{"formula": "HfZrSi2O8", "sg": "I-4", "xc": "PW91", "calculated largest energy gap near the Fermi level [eV]": 4.304, "calculated energy of the lowest unoccupied state relative to the highest occupied state [eV]": 4.304}
{"formula": "GeSi3O8", "sg": "Pmmm, orthorhombic", "case": "Ga on the Si site (Ga_Si) (site 2 of 3), substituted fraction x = 1/12", "xc": "GGA-PBEsol", "calculated largest energy gap near the Fermi level [eV]": 3.750, "calculated energy of the lowest unoccupied state relative to the highest occupied state [eV]": 0.000}
{"formula": "ZrSnS4", "sg": "Pc, monoclinic", "xc": "HSE06@PBE", "calculated largest energy gap near the Fermi level [eV]": 1.144, "calculated energy of the lowest unoccupied state relative to the highest occupied state [eV]": 1.144}
{"formula": "NaYS2", "sg": "R-3m", "case": "neutral Na-on-Y antisite, 28-atom cell", "xc": "GGA-PBE", "remark": "doubtful: the moment doesn't fit the electron count, so bands are partly filled on this k-mesh", "calculated largest energy gap near the Fermi level [eV]": 2.528, "calculated energy of the lowest unoccupied state relative to the highest occupied state [eV]": 0.000, "experiment": "NaYS2 (R-3m): band gap 4.01 eV (doped, band edge in photoluminescence excitation)"}
{"formula": "ilmenite-type MnSnO3", "sg": "R-3", "xc": "HSE03", "calculated largest energy gap near the Fermi level [eV]": 2.158, "calculated energy of the lowest unoccupied state relative to the highest occupied state [eV]": 2.158, "largest atomic spin magnetic moment [μB]": 4.203}
{"formula": "Li3Sb", "sg": "Fm-3m", "case": "neutral Li vacancy (next to 8 Li), 32-atom cell", "xc": "GGA-PBE", "remark": "doubtful: the moment doesn't fit the electron count, so bands are partly filled on this k-mesh", "calculated largest energy gap near the Fermi level [eV]": 0.734, "calculated energy of the lowest unoccupied state relative to the highest occupied state [eV]": 0.000, "experiment": "undoped Li3Sb (β, Fm-3m): band gap 1.25 eV"}
{"formula": "Cd3HgZn4Se8", "sg": "R3m, rhombohedral", "case": "neutral Cd self-interstitial (Cd_i), 32 atoms/cell", "xc": "HSE06+D3(BJ)-ATM", "calculated largest energy gap near the Fermi level [eV]": 0.715, "calculated energy of the lowest unoccupied state relative to the highest occupied state [eV]": 0.715}
{"formula": "In2Al3P4As", "sg": "Cm, monoclinic", "xc": "LDA", "calculated largest energy gap near the Fermi level [eV]": 1.365, "calculated energy of the lowest unoccupied state relative to the highest occupied state [eV]": 1.365}
{"formula": "SiGeO4", "sg": "Cmmm, orthorhombic", "xc": "HSE06@PBE", "calculated largest energy gap near the Fermi level [eV]": 4.532, "calculated energy of the lowest unoccupied state relative to the highest occupied state [eV]": 4.532}
{"formula": "KLaTi2O6", "sg": "Amm2", "case": "neutral Ti vacancy, 30-atom cell", "xc": "GGA-PBE", "calculated largest energy gap near the Fermi level [eV]": 1.783, "calculated energy of the lowest unoccupied state relative to the highest occupied state [eV]": 0.000}
{"formula": "Hf3S4Se2", "sg": "Cm, monoclinic", "case": "Bi on the Se site (Bi_Se) (site 2 of 2), substituted fraction x = 1/6", "xc": "rev-vdW-DF2", "calculated largest energy gap near the Fermi level [eV]": 0.352, "calculated energy of the lowest unoccupied state relative to the highest occupied state [eV]": 0.000}
{"formula": "Mg5ZnO6", "sg": "Cmmm, orthorhombic", "case": "neutral Zn-on-Mg antisite (Zn_Mg) (site 2 of 3), 24 atoms/cell", "xc": "HSEsol", "calculated largest energy gap near the Fermi level [eV]": 4.379, "calculated energy of the lowest unoccupied state relative to the highest occupied state [eV]": 4.379}
{"formula": "LiCuO", "sg": "C2/m, monoclinic", "case": "neutral missing O atom (v_O) (next to 3 Cu and 1 Li), 24 atoms/cell", "xc": "HSE", "calculated largest energy gap near the Fermi level [eV]": 2.504, "calculated energy of the lowest unoccupied state relative to the highest occupied state [eV]": 2.504}
{"formula": "Sb2Ge3O9", "case": "2D sheet", "xc": "PBEsol+D3", "calculated largest energy gap near the Fermi level [eV]": 4.080, "calculated energy of the lowest unoccupied state relative to the highest occupied state [eV]": 4.080}
{"formula": "Ba2CoO4", "sg": "Pnma, orthorhombic", "case": "neutral missing O atom (v_O) (5-fold site), 28 atoms/cell", "xc": "r²SCAN", "remark": "not the ground state", "calculated largest energy gap near the Fermi level [eV]": 0.837, "calculated energy of the lowest unoccupied state relative to the highest occupied state [eV]": 0.000}
{"formula": "rock-salt sodium fluoride", "sg": "Fm-3m, cubic", "xc": "RPBE+U", "calculated largest energy gap near the Fermi level [eV]": 6.628, "calculated energy of the lowest unoccupied state relative to the highest occupied state [eV]": 6.628, "experiment": "optical gap 10.6 eV (lowest absorption peak)"}
{"formula": "Ge3Si3N8", "sg": "R-3m, rhombohedral", "case": "B on the Ge site (B_Ge) (6-fold site), substituted fraction x = 1/6", "xc": "GGA-PBE", "calculated largest energy gap near the Fermi level [eV]": 2.139, "calculated energy of the lowest unoccupied state relative to the highest occupied state [eV]": 0.000}
{"formula": "HfZrS2Te2", "case": "neutral missing Te atom (v_Te) (next to 1 Hf and 2 Zr) in a sheet, 36 atoms/cell", "xc": "HSE", "remark": "doubtful: a hybrid seldom loses a moment, so this one has probably kept a false state from its start", "calculated largest energy gap near the Fermi level [eV]": 0.532, "calculated energy of the lowest unoccupied state relative to the highest occupied state [eV]": 0.278, "total magnetization of the cell [μB]": 0.000, "largest atomic spin magnetic moment [μB]": 0.000}
{"formula": "Al4PAs3", "sg": "Pmm2, orthorhombic", "case": "neutral P-on-As antisite (P_As) (site 1 of 2), 32 atoms/cell", "xc": "GGA-PBEsol", "calculated largest energy gap near the Fermi level [eV]": 1.215, "calculated energy of the lowest unoccupied state relative to the highest occupied state [eV]": 1.215}
{"formula": "MgZn2O3", "sg": "P1, triclinic", "case": "neutral missing Mg atom (v_Mg) (site 1 of 2), 24 atoms/cell", "xc": "PBE+D3(BJ)", "calculated largest energy gap near the Fermi level [eV]": 1.529, "calculated energy of the lowest unoccupied state relative to the highest occupied state [eV]": 0.000, "experiment": "MgZn2O3 (alloy, P63mc): band gap 3.99 eV (film, optical transmission)"}
{"formula": "gallium phosphide (GaP)", "sg": "R-3m, rhombohedral", "case": "In on the Ga site (In_Ga), substituted fraction x = 1/26", "xc": "r²SCAN+D3(BJ)", "calculated largest energy gap near the Fermi level [eV]": 0.999, "calculated energy of the lowest unoccupied state relative to the highest occupied state [eV]": 0.999, "experiment": "undoped GaP (phase not stated): band gap 2.24 eV (indirect, approximate)"}
{"formula": "Pb2HfTiO6", "sg": "Pm, monoclinic", "case": "neutral missing O atom (v_O) (next to 2 Ti), 30 atoms/cell", "xc": "HSE", "calculated largest energy gap near the Fermi level [eV]": 1.822, "calculated energy of the lowest unoccupied state relative to the highest occupied state [eV]": 1.560}
{"formula": "Zr2GeSiO8", "sg": "Cmm2, orthorhombic", "case": "neutral missing Zr atom (v_Zr) (site 2 of 2), 24 atoms/cell", "xc": "LDA", "remark": "doubtful: the moment doesn't fit the electron count, so bands are partly filled on this k-mesh", "calculated largest energy gap near the Fermi level [eV]": 2.237, "calculated energy of the lowest unoccupied state relative to the highest occupied state [eV]": 0.000}
{"formula": "Al4Se3S", "sg": "P3m1", "xc": "PBE+D3", "calculated largest energy gap near the Fermi level [eV]": 1.145, "calculated energy of the lowest unoccupied state relative to the highest occupied state [eV]": 1.145}